La2Co3NiSi4 (P-4m2) by r2SCAN -> relative change in magnetic moment per unit volumetric strain, (dM/M)/(dV/V) 1.96, incompressibility K 113 GPa
NbCo2Ru (P4/mmm) by r2SCAN -> relative change in magnetic moment per unit volumetric strain, (dM/M)/(dV/V) 2.03, incompressibility K 209 GPa
Gd₃Ru (Pnma) by r2SCAN -> relative change in magnetic moment per unit volumetric strain, (dM/M)/(dV/V) 0.11, incompressibility K 54.0 GPa
TiV₃Mn₄ (Pmmm) by r2SCAN -> relative change in magnetic moment per unit volumetric strain, (dM/M)/(dV/V) 2.84, incompressibility K 66.7 GPa
CoNi₃ (Pmmn) by r2SCAN -> relative change in magnetic moment per unit volumetric strain, (dM/M)/(dV/V) 0.63, incompressibility K 220 GPa
FeAl₄ (C2/c) by r2SCAN -> relative change in magnetic moment per unit volumetric strain, (dM/M)/(dV/V) 3.92, incompressibility K 81.9 GPa
europium hexaboride (Pm3̄m) by r2SCAN -> relative change in magnetic moment per unit volumetric strain, (dM/M)/(dV/V) 0.07, incompressibility K 157 GPa [experiment: bulk modulus 139 GPa (powder, 295 K, synchrotron X-ray diffraction to 30 GPa in neon)]
Ba₂Sr₈Mg (C2/m) by r2SCAN -> relative change in magnetic moment per unit volumetric strain, (dM/M)/(dV/V) 0.52, incompressibility K 11.8 GPa
Cu₄FeS₄ (I4̄2m) by r2SCAN -> relative change in magnetic moment per unit volumetric strain, (dM/M)/(dV/V) 0.13, incompressibility K 85.5 GPa
ErCu(TeO3)2Br (P21/c) by r2SCAN (remark: 4f moments left out) -> relative change in magnetic moment per unit volumetric strain, (dM/M)/(dV/V) -0.07, incompressibility K 48.7 GPa
Co2PtSi2 (P4/mbm) by r2SCAN -> relative change in magnetic moment per unit volumetric strain, (dM/M)/(dV/V) 4.08, incompressibility K 235 GPa
Nb₂Co₃Zn (P6₃/mmc) by r2SCAN -> relative change in magnetic moment per unit volumetric strain, (dM/M)/(dV/V) 1.19, incompressibility K 183 GPa
Cu₃O₄ (Ibam) by r2SCAN -> relative change in magnetic moment per unit volumetric strain, (dM/M)/(dV/V) -0.24, incompressibility K 64.1 GPa
Fe₃Sb(PO₄)₆ (R3) by r²SCAN+U -> relative change in magnetic moment per unit volumetric strain, (dM/M)/(dV/V) 0.44, incompressibility K 41.4 GPa
Sr₈In₂Ge (C2/m) by r2SCAN -> relative change in magnetic moment per unit volumetric strain, (dM/M)/(dV/V) 0.76, incompressibility K 19.9 GPa
La₃Ir₄Sn₄ (I4̄3m) by r2SCAN -> relative change in magnetic moment per unit volumetric strain, (dM/M)/(dV/V) 0.33, incompressibility K 123 GPa
Ca3Mg2Ni13 (R-3m) by r2SCAN -> relative change in magnetic moment per unit volumetric strain, (dM/M)/(dV/V) 1.98, incompressibility K 120 GPa
Cr₂ZrSe₄ (C2/m) by r2SCAN -> relative change in magnetic moment per unit volumetric strain, (dM/M)/(dV/V) 0.39, incompressibility K 69.0 GPa
MnPdAs (P-62m) by r2SCAN -> relative change in magnetic moment per unit volumetric strain, (dM/M)/(dV/V) 0.44, incompressibility K 119 GPa
MnInGaS₄ (R3m) by r²SCAN+rVV10 -> relative change in magnetic moment per unit volumetric strain, (dM/M)/(dV/V) 0.10, incompressibility K 48.0 GPa
ScV₅Si₅ (C2/m) by r2SCAN -> relative change in magnetic moment per unit volumetric strain, (dM/M)/(dV/V) 14.5, incompressibility K 150 GPa
Ba₃PtO₅ (P4/mbm) by r2SCAN -> relative change in magnetic moment per unit volumetric strain, (dM/M)/(dV/V) 0.09, incompressibility K 75.4 GPa
CuRuF₅ (Imm2) by r2SCAN -> relative change in magnetic moment per unit volumetric strain, (dM/M)/(dV/V) 0.01, incompressibility K 61.8 GPa
Mn₂RhZn (F4̄3m) by r2SCAN -> relative change in magnetic moment per unit volumetric strain, (dM/M)/(dV/V) 0.59, incompressibility K 132 GPa
SrSc(PO4)2 (C2/m) by r2SCAN -> relative change in magnetic moment per unit volumetric strain, (dM/M)/(dV/V) 0.01, incompressibility K 52.0 GPa
tetragonal bilayer Ruddlesden–Popper La₃Ni₂O₇ by r²SCAN+U -> relative change in magnetic moment per unit volumetric strain, (dM/M)/(dV/V) 0.42, incompressibility K 173 GPa [experiment: La3Ni2O7 (bilayer Ruddlesden-Popper (2222), Cmcm): bulk modulus 143.6 GPa (single crystal, high-pressure single-crystal XRD)]
TiVGeC (P63mc) by r2SCAN -> relative change in magnetic moment per unit volumetric strain, (dM/M)/(dV/V) 3.30, incompressibility K 178 GPa
V₆InGa (Pm3̄) by r2SCAN -> relative change in magnetic moment per unit volumetric strain, (dM/M)/(dV/V) 2.32, incompressibility K 121 GPa
Zr2Cu3 (P4/nmm) by r2SCAN -> relative change in magnetic moment per unit volumetric strain, (dM/M)/(dV/V) 0.35, incompressibility K 129 GPa
YCo₁₂B₆ (R3̄m) by r2SCAN -> relative change in magnetic moment per unit volumetric strain, (dM/M)/(dV/V) 1.72, incompressibility K 219 GPa
CrMn₃As₄ (P2/m) by r2SCAN -> relative change in magnetic moment per unit volumetric strain, (dM/M)/(dV/V) 0.87, incompressibility K 62.9 GPa
Cu₂MnV₃(PO₄)₆ (P1) by r²SCAN+U -> relative change in magnetic moment per unit volumetric strain, (dM/M)/(dV/V) -0.21, incompressibility K 130 GPa